thortveitite-type Sc2Ge2O7 (C2/m) | G0W0@r2SCAN | least direct gap by G0W0 from r2SCAN 7.11 eV | excess of the least direct gap over the band gap by G0W0 from r2SCAN 0.00 eV
ordered Cs$_{0.75}$Rb$_{0.25}$O (C2), start: r²SCAN | G0W0@r2SCAN | least direct gap by G0W0 from r2SCAN 4.21 eV | excess of the least direct gap over the band gap by G0W0 from r2SCAN 0.00 eV
Hg$_2$AsCl (P2/m), start: r²SCAN | G0W0@r2SCAN | least direct gap by G0W0 from r2SCAN 0.85 eV | excess of the least direct gap over the band gap by G0W0 from r2SCAN 0.00 eV
CaSb$_2$Se$_2$S$_2$ (R-3m), start: r²SCAN | G0W0@r2SCAN | least direct gap by G0W0 from r2SCAN 1.16 eV | excess of the least direct gap over the band gap by G0W0 from r2SCAN 0.00 eV
thorium brannerite (ThTi$_2$O$_6$), start: r²SCAN | G0W0@r2SCAN | least direct gap by G0W0 from r2SCAN 5.23 eV | excess of the least direct gap over the band gap by G0W0 from r2SCAN 0.29 eV
Zr$_2$HS$_3$Br$_3$ (Cm) | G0W0@r2SCAN | least direct gap by G0W0 from r2SCAN 3.21 eV | excess of the least direct gap over the band gap by G0W0 from r2SCAN 0.08 eV
RbGeH$_3$ (R3m) | G0W0@r2SCAN | least direct gap by G0W0 from r2SCAN 5.15 eV | excess of the least direct gap over the band gap by G0W0 from r2SCAN 0.00 eV
Mg2CdAs2 (P3m1), start: r²SCAN | G0W0@r2SCAN | least direct gap by G0W0 from r2SCAN 1.22 eV | excess of the least direct gap over the band gap by G0W0 from r2SCAN 0.02 eV
spinel Y2CdS4 (Fd-3m) | G0W0@r2SCAN | least direct gap by G0W0 from r2SCAN 2.70 eV | excess of the least direct gap over the band gap by G0W0 from r2SCAN 0.00 eV
Cs$_2$NbO$_3$F (Cm) | G0W0@r2SCAN | least direct gap by G0W0 from r2SCAN 5.41 eV | excess of the least direct gap over the band gap by G0W0 from r2SCAN 1.00 eV
NaZrO(PO$_4$) (C2/c) | G0W0@r2SCAN | least direct gap by G0W0 from r2SCAN 6.96 eV | excess of the least direct gap over the band gap by G0W0 from r2SCAN 0.03 eV
HgCdSiTe4 (I-4) | G0W0@r2SCAN | least direct gap by G0W0 from r2SCAN 1.88 eV | excess of the least direct gap over the band gap by G0W0 from r2SCAN 0.00 eV
CsPt$_2$S$_3$ (R-3m), start: r²SCAN | G0W0@r2SCAN | least direct gap by G0W0 from r2SCAN 2.23 eV | excess of the least direct gap over the band gap by G0W0 from r2SCAN 0.00 eV
Ca3N2 (Pbcn) | G0W0@r2SCAN | least direct gap by G0W0 from r2SCAN 2.42 eV | excess of the least direct gap over the band gap by G0W0 from r2SCAN 0.02 eV; vs lab value: Ca3N2 (α, anti-bixbyite, Ia-3): band gap = 1.55 eV
Pb$_3$SnS$_3$I$_2$ (P3m1), start: r²SCAN | G0W0@r2SCAN | least direct gap by G0W0 from r2SCAN 1.35 eV | excess of the least direct gap over the band gap by G0W0 from r2SCAN 0.00 eV
NaLuGe (F-43m) | G0W0@r2SCAN | least direct gap by G0W0 from r2SCAN 1.26 eV | excess of the least direct gap over the band gap by G0W0 from r2SCAN 0.00 eV
RbBiCl$_2$F$_2$ (Cmcm), start: r²SCAN | G0W0@r2SCAN | least direct gap by G0W0 from r2SCAN 6.71 eV | excess of the least direct gap over the band gap by G0W0 from r2SCAN 0.38 eV
Li$_4$Ca$_3$(CO$_3$)$_5$ (C2) | G0W0@r2SCAN | least direct gap by G0W0 from r2SCAN 8.86 eV | excess of the least direct gap over the band gap by G0W0 from r2SCAN 0.31 eV
BaSi$_6$ON$_8$ (Imm2) | G0W0@r2SCAN | least direct gap by G0W0 from r2SCAN 6.52 eV | excess of the least direct gap over the band gap by G0W0 from r2SCAN 0.09 eV
KRhO$_2$ (R-3m) | G0W0@r2SCAN | least direct gap by G0W0 from r2SCAN 3.22 eV | excess of the least direct gap over the band gap by G0W0 from r2SCAN 0.23 eV
CdSn$_4$Te$_5$ (P3m1), start: r²SCAN | G0W0@r2SCAN | least direct gap by G0W0 from r2SCAN 0.88 eV | excess of the least direct gap over the band gap by G0W0 from r2SCAN 0.00 eV
LiSrAs (Pnma), start: r²SCAN | G0W0@r2SCAN | least direct gap by G0W0 from r2SCAN 2.16 eV | excess of the least direct gap over the band gap by G0W0 from r2SCAN 0.00 eV
RbNaNb$_2$O$_6$ (Amm2) | G0W0@r2SCAN | least direct gap by G0W0 from r2SCAN 3.76 eV | excess of the least direct gap over the band gap by G0W0 from r2SCAN 0.53 eV
zinc-blende BAs | G0W0@r2SCAN | least direct gap by G0W0 from r2SCAN 4.29 eV | excess of the least direct gap over the band gap by G0W0 from r2SCAN 2.22 eV; vs lab value: smallest direct gap = 4.12 eV (zinc blende, 300 K, spectroscopic ellipsometry)
β-PbF$_2$, start: r²SCAN | G0W0@r2SCAN | least direct gap by G0W0 from r2SCAN 7.29 eV | excess of the least direct gap over the band gap by G0W0 from r2SCAN 0.16 eV; vs lab value: band gap = 5.84 eV (298 K, reflectance)
Ca$_3$Mg$_2$P$_8$ (C2/m) | G0W0@r2SCAN | least direct gap by G0W0 from r2SCAN 1.89 eV | excess of the least direct gap over the band gap by G0W0 from r2SCAN 0.03 eV
olivine-type MgAl$_2$S$_4$ | G0W0@r2SCAN | least direct gap by G0W0 from r2SCAN 4.84 eV | excess of the least direct gap over the band gap by G0W0 from r2SCAN 0.01 eV; vs lab value: band gap = 4.33 eV (single crystal, 13 K, optical absorption)
Ba(ClO2)2 (Imm2) | G0W0@r2SCAN | least direct gap by G0W0 from r2SCAN 5.11 eV | excess of the least direct gap over the band gap by G0W0 from r2SCAN 0.00 eV
Ge$_2$SCl$_2$ (Cmcm), start: r²SCAN | G0W0@r2SCAN | least direct gap by G0W0 from r2SCAN 1.77 eV | excess of the least direct gap over the band gap by G0W0 from r2SCAN 0.07 eV
WOBr$_3$ (P-1), start: r²SCAN | G0W0@r2SCAN | least direct gap by G0W0 from r2SCAN 1.39 eV | excess of the least direct gap over the band gap by G0W0 from r2SCAN 0.12 eV
AsTeI (P3m1), start: r²SCAN | G0W0@r2SCAN | least direct gap by G0W0 from r2SCAN 1.55 eV | excess of the least direct gap over the band gap by G0W0 from r2SCAN 0.10 eV
AlWO$_4$ (C2/m), start: r²SCAN | G0W0@r2SCAN | least direct gap by G0W0 from r2SCAN 2.76 eV | excess of the least direct gap over the band gap by G0W0 from r2SCAN 0.05 eV